tetragonal AlCu2FeS4 (space group I-4, #82) was studied in PET-OMat-S (machine-learned potential), where its cell volume per atom equals 19 Å³ per atom.
Within DFT (PBEsol), triclinic CdHgMg2Se3Te (space group P1, #1) is found to have a cell volume per atom of 29 Å³ per atom.
monoclinic CdHg4S2Se3 (space group Cm, #8) was studied in DFT (PBEsol), where its cell volume per atom equals 27 Å³ per atom.
Y2Sc6AlGaN10 (space group C2) was studied in DFT (PBEsol), where its cell volume per atom equals 11 Å³ per atom.
In experiments on Ba3Nb2O9Sr (P63/mmc), the volume is 16.33 Å³/atom (diffraction). Within DFT (r2SCAN), trigonal Ba3Nb2O9Sr (space group P-3m1, #164) is found to have a cell volume per atom of 16 Å³ per atom.
Within DFT (r2SCAN), orthorhombic CoGe4HfPd5 (space group Amm2, #38) is found to have a cell volume per atom of 15 Å³ per atom.
orthorhombic MgPdY (space group Pnma, #62) was studied in PET-MAD-S 1.6 (machine-learned potential), where its cell volume per atom equals 22 Å³ per atom.
tetragonal MnNbO4 (space group I-4m2, #119) was studied in PET-OMat-S (machine-learned potential) (remark: doubtful: it relaxed to a cell whose proportions differ from the given one's by over 8%), where its cell volume per atom equals 13 Å³ per atom.
monoclinic Cr2N8NbTaTi4 (space group C2/m, #12) was studied in DFT (PBEsol), where its cell volume per atom equals 9 Å³ per atom.
orthorhombic Ir5MgSc6 (space group Immm, #71) was studied in DFT (PBEsol), where its cell volume per atom equals 17 Å³ per atom.
Within EAM (force field), orthorhombic CoPdTi2 (space group Cmmm, #65) is found to have a cell volume per atom of 15 Å³ per atom.
orthorhombic MoSiZr (space group Pnma, #62) was studied in DFT (PBEsol), where its cell volume per atom equals 17 Å³ per atom.